trigonal Sr₂SCl₂ (space group P3̄m1); r2SCAN+rVV10; volume: 28.2 Å³/atom
UAu2Si2 (space group I4/mmm); r²SCAN; volume: 18.8 Å³/atom
shandite-type Ni₃Tl₂S₂; PBE; volume: 17.9 Å³/atom
RaYbSbH (space group P4/nmm); r2SCAN+rVV10; volume: 27.7 Å³/atom
orthorhombic K₂NiAs₂ (space group Cmcm); r²SCAN; volume: 26.4 Å³/atom; vs experimental value: volume 26.32 Å³/atom (diffraction)
monoclinic Li₃YBr₆ (space group C2/m); r2SCAN+rVV10; volume: 25.6 Å³/atom
rhombohedral NaBaSc(BO₃)₂ (space group R3̄); r²SCAN; volume: 12.5 Å³/atom
β-CdUO₄; r²SCAN; volume: 14.2 Å³/atom; vs experimental value: volume 14.09 Å³/atom (diffraction)
TmZrSb (space group I4/mmm); r²SCAN; volume: 24.7 Å³/atom
tetragonal LaPdGe₃ (space group I4mm); r²SCAN; volume: 20.3 Å³/atom
hexagonal ZrIrSn (space group P6̄2m); r²SCAN; volume: 19.3 Å³/atom; vs experimental value: volume 18.88 Å³/atom (diffraction)
Cs3LuAs2 (space group Ibam); r2SCAN+rVV10; volume: 41.0 Å³/atom
orthorhombic Th₄CuAl₇ (space group Fmm2); r²SCAN; volume: 23.1 Å³/atom
hexagonal NdNiSb (space group P6₃/mmc); PBE; volume: 22.9 Å³/atom
Ca3O2(CN2) (space group P-3m1); r²SCAN; volume: 13.8 Å³/atom
tetragonal W₂B (space group I4/mcm); PBE; volume: 12.4 Å³/atom; vs experimental value: volume 12.26 Å³/atom (diffraction)
Ta2Se (space group P4/nmm); r2SCAN+rVV10; volume: 18.9 Å³/atom; vs experimental value: volume 18.67 Å³/atom (diffraction)
trigonal RhSn₄ (space group P3₁21); r²SCAN; volume: 23.3 Å³/atom
tetragonal ScAu₂ (space group I4/mmm); r2SCAN+rVV10; volume: 18.1 Å³/atom
orthorhombic LiBa₂Pt₂ (space group Immm); PBE; volume: 26.3 Å³/atom
CaAl2O4 (space group P21/m); r²SCAN; volume: 10.3 Å³/atom; vs experimental value: CaAl2O4 (P21/c): volume 12.73 Å³/atom (diffraction)
tetragonal Sc₂RhGa (space group P4/mmm); r²SCAN; volume: 17.7 Å³/atom
rhombohedral Sr₂MnFeO₆ (space group R3m); r2SCAN+U; volume: 11.9 Å³/atom
orthorhombic LaAg₂ (space group Imma); PBE; volume: 24.9 Å³/atom
hexagonal antiperovskite Ba₃SbN; r2SCAN+rVV10; volume: 32.5 Å³/atom
trigonal NaLa (space group P3̄m1); r²SCAN; volume: 37.8 Å³/atom
tetragonal V₅Sb₄ (space group I4/m), NSP calculation; r²SCAN; volume: 18.6 Å³/atom
rhombohedral BaIrF₆ (space group R3̄); r²SCAN; volume: 14.3 Å³/atom; vs experimental value: volume 14.38 Å³/atom (293 K, diffraction)
PtPb (space group P6/mmm); PBE; volume: 24.3 Å³/atom; vs experimental value: PtPb (P63/mmc): volume 21.49 Å³/atom (diffraction)
orthorhombic Cs₂PtAs₂ (space group Cmcm); r2SCAN+rVV10; volume: 33.1 Å³/atom
orthorhombic Th₁₆As₂O₂₉ (space group Fmm2); r²SCAN; volume: 16.1 Å³/atom
monoclinic ZrSeS (space group C2/m); r2SCAN+rVV10; volume: 29.8 Å³/atom